Crystal; Symmetry; Case; Method; Result; observed
ordered ZrPtSn0.25Ge0.25Si0.5; Pm; uniaxially strained by -2.4% along [001]; HSE06; "unit cell dimension a 7.572 Å; lattice parameter b 4.399 Å; lattice parameter c 7.384 Å; calculated density 9.921 g/cc; mean distance to the closest neighbouring atom 2.605 Å; shortest Ge–neighbor distance in the first coordination shell 2.658 Å"; -
BaPdF5; Immm; +0.5% biaxial strain in the (001) plane; r²SCAN; "unit cell dimension a 4.412 Å; lattice parameter b 6.748 Å; lattice parameter c 8.926 Å; calculated density 4.233 g/cc; mean distance to the closest neighbouring atom 2.068 Å; shortest Ba–neighbor distance in the first coordination shell 2.527 Å"; -
PdNi2Si2; I4/mmm; 2 GPa; r²SCAN; "unit cell dimension a 3.575 Å; lattice parameter c 10.03 Å; calculated density 7.251 g/cc; mean distance to the closest neighbouring atom 2.359 Å; shortest Si–neighbor distance in the first coordination shell 2.257 Å; d_max from Si to its first coordination shell 2.260 Å"; -
ordered PbMgS0.5Se1.5; P4mm; 6 GPa; HSE06; "unit cell dimension a 4.017 Å; lattice parameter c 11.15 Å; calculated density 6.755 g/cc; mean distance to the closest neighbouring atom 2.628 Å; shortest S–neighbor distance in the first coordination shell 2.499 Å; d_max from S to its first coordination shell 2.499 Å"; -
Zr3Co2Cu; P4/mmm; +1% (001) biaxial strain; r²SCAN; "unit cell dimension a 3.232 Å; lattice parameter c 9.437 Å; calculated density 7.668 g/cc; mean distance to the closest neighbouring atom 2.763 Å; shortest Co–neighbor distance in the first coordination shell 2.749 Å; d_max from Co to its first coordination shell 3.232 Å"; -
GeSiC; Ima2; -; r²SCAN; "unit cell dimension a 2.587 Å; lattice parameter b 5.325 Å; lattice parameter c 11.88 Å; calculated density 4.575 g/cc; mean distance to the closest neighbouring atom 1.873 Å; shortest Si–neighbor distance in the first coordination shell 1.921 Å"; -
RuGe; C2/m; uniaxially strained by +1% along [001]; PBEsol; "unit cell dimension a 11.59 Å; lattice parameter b 3.821 Å; lattice parameter c 5.603 Å; calculated density 9.599 g/cc; mean distance to the closest neighbouring atom 2.495 Å; shortest Ru–neighbor distance in the first coordination shell 2.460 Å"; -
pentlandite-type Co9Se8; -; -; PBEsol; "unit cell dimension a 10.16 Å; calculated density 7.367 g/cc; mean distance to the closest neighbouring atom 2.257 Å"; a = 10.431 Å (Co9S8 type)
C4H12Br4FeP; F-43m; -; r2SCAN+D3(BJ); "unit cell dimension a 11.00 Å; calculated density 2.330 g/cc; mean distance to the closest neighbouring atom 1.407 Å; shortest C–neighbor distance in the first coordination shell 1.090 Å; d_max from C to its first coordination shell 1.090 Å"; -
SrNiCoSn2; P4/nmm; +1% (001) biaxial strain; r²SCAN; "unit cell dimension a 4.573 Å; lattice parameter c 9.937 Å; calculated density 7.076 g/cc; mean distance to the closest neighbouring atom 2.710 Å; shortest Ni–neighbor distance in the first coordination shell 2.579 Å; d_max from Ni to its first coordination shell 2.579 Å"; -
Hf2TiVO8; Pmm2; -0.8% uniaxial strain along [010]; r²SCAN; "unit cell dimension a 3.835 Å; lattice parameter b 3.873 Å; lattice parameter c 10.06 Å; calculated density 6.487 g/cc; mean distance to the closest neighbouring atom 1.965 Å; shortest V–neighbor distance in the first coordination shell 1.890 Å"; -
CuZr2Sb3; P-4m2; -1% (001) biaxial strain; PBEsol; "unit cell dimension a 3.840 Å; lattice parameter c 8.629 Å; calculated density 7.979 g/cc; mean distance to the closest neighbouring atom 2.841 Å; shortest Zr–neighbor distance in the first coordination shell 2.904 Å; d_max from Zr to its first coordination shell 3.079 Å"; unstrained CuZr2Sb3 (P-4m2): a = 3.94, c = 8.697 Å (diffraction)